Sr4V2O4(Se2O5)(SeO3)4 (Fdd2): calculated and measured properties

### Volume
| source | value | notes |
|---|---|---|
| optB88-vdW | 14.89 Å³/atom | calculated |
| BEEF-vdW | 16.34 Å³/atom | calculated |
| PBE0 | 15.53 Å³/atom | calculated |
| HSE06 hybrid DFT | 15.58 Å³/atom | calculated |
| HSEsol | 14.68 Å³/atom | calculated |
| r²SCAN+D4 | 14.68 Å³/atom | calculated |
| MS2 | 15.19 Å³/atom | calculated |
| optB86b-vdW | 14.73 Å³/atom | calculated |
| DFT (PBE) | 16.09 Å³/atom | calculated |
| r²SCANh | 14.97 Å³/atom | calculated |
| r2SCAN meta-GGA | 15.04 Å³/atom | calculated |
| rev-vdW-DF2 | 14.83 Å³/atom | calculated |
| DFT (PBEsol) | 14.84 Å³/atom | calculated |
| DFT-LDA | 13.74 Å³/atom | calculated |
| lab | 14.90 Å³/atom | 296 K, diffraction |

### Band gap
| source | value | notes |
|---|---|---|
| DFT (PBE) | 2.68 eV | calculated |
| TASK, on the r²SCAN structure | 3.31 eV | calculated |
| vdW-DF-cx | 2.67 eV | calculated |
| r2SCAN meta-GGA | 3.00 eV | calculated |
| PBE0 | 5.01 eV | calculated |
| rVV10 | 2.53 eV | calculated |
| r²SCAN with its own U and V, on the r²SCAN structure | 3.79 eV | calculated |
| r²SCAN+DMFT at 600 K, paramagnetic, on the r²SCAN structure | 3.20 eV | calculated |
| HSE06 with spin-orbit coupling, on the r²SCAN structure | 4.14 eV | calculated |
| DFT (PBEsol) | 2.69 eV | calculated |
| HLE17, on the r²SCAN structure | 2.80 eV | calculated |
| HSE06 hybrid DFT | 4.15 eV | calculated |
| DFT-LDA | 2.61 eV | calculated |
| an optimally tuned hybrid with spin-orbit coupling, on the r²SCAN structure | 5.25 eV | calculated |
| lab | 2.66 eV | powder, UV-vis diffuse reflectance |